DFT results

1. monoclinic ZrO2 (space group P21/c), (100) surface, 5.1 Å film: revPBE computed smallest direct gap 3.496 eV; vs expt.: bulk ZrO2 (monoclinic, P21/c): smallest direct gap = 5.3 eV (electron energy loss spectroscopy)
2. In2GaSe3, sheet: r²SCAN computed band gap 2.2 eV
3. Al1 As1 In1 P1 (space group Pm, monoclinic), (010) slab, 6.1 Å thick film: GGA-PBEsol ionization energy 5.3 eV
4. Al4 Co1 Ni3 (space group Im-3m, cubic), silicon atom occupying an aluminum lattice site, site fraction 1/16: r²SCAN (remark: doubtful: it includes the strain energy of another functional's geometry) substitution energy 0.4 eV
5. Si4 Ti1 V1 (space group F222, orthorhombic): GGA-PBE density of states within about 0.4 eV of the Fermi level 0.358 states/eV per atom
6. P1 Sn1 (space group I4mm, tetragonal), (100) slab, 5.7 Å thick film: RPBE density of states within about 0.2 eV of the Fermi level 0.741 states/eV per atom
7. LiZn (space group Cmmm): PET-MAD-S 1.6 (machine-learned potential) (remark: doubtful: the cell and its end members may not have kept one structure) energy of mixing from Li and Zn in the P63/mmc structure -210.6 meV/atom
8. Mg1 S1 (space group P63mc, hexagonal), (10-10) slab, 3.5 Å thick film: PBE0@PBE computed smallest direct gap 5.357 eV
9. Al1 O3 Y1 (space group R-3c, rhombohedral), (11-20) slab, 7.9 Å thick film: GGA-PBEsol electron affinity 2.5 eV
10. diamond-cubic Ge (space group Fd-3m, cubic): GGA-PBEsol lattice constant a 5.687 Å, density 5.245 g/cm³, mean distance to the nearest neighbour 2.463 Å, mean distance from Ge to its 4 nearest neighbours 2.463 Å; vs expt.: a = 5.66 Å (298 K), density = 5.323 g/cm³ (cubic, 298 K)
11. Au1 Pd1 (space group R-3m, rhombohedral), neutral antisite palladium on the gold sublattice, -0.5% biaxial strain in the (0001) plane (cubic {111}), 32-atom supercell, Pd-rich conditions: GGA-PBE (remark: doubtful: it includes the strain energy of another functional's geometry) defect formation energy -0.1 eV
12. Ta2CN (space group Imm2): PW91 density of states within about 0.2 eV of the Fermi level 0.510 states/eV per atom
13. ordered SnS0.5Se1.5 (space group Pc, monoclinic): PET-OMat-S+D3(BJ) (machine-learned potential) volume 25 Å³/atom
14. GeAsSe (space group Pnna): r²SCAN+D3(BJ) energy of formation -0.2 eV/atom
15. O4 Si1 Zr1 (space group P2, monoclinic): GGA-PBEsol static permittivity 7; vs expt.: O4 Si1 Zr1 (phase not stated): static permittivity = 12.6 (at 1 MHz)
16. Mn2 S3 Zn1 (space group Immm, orthorhombic): PET-OMat-S (machine-learned potential) (remark: not the ground state) bulk modulus 61 GPa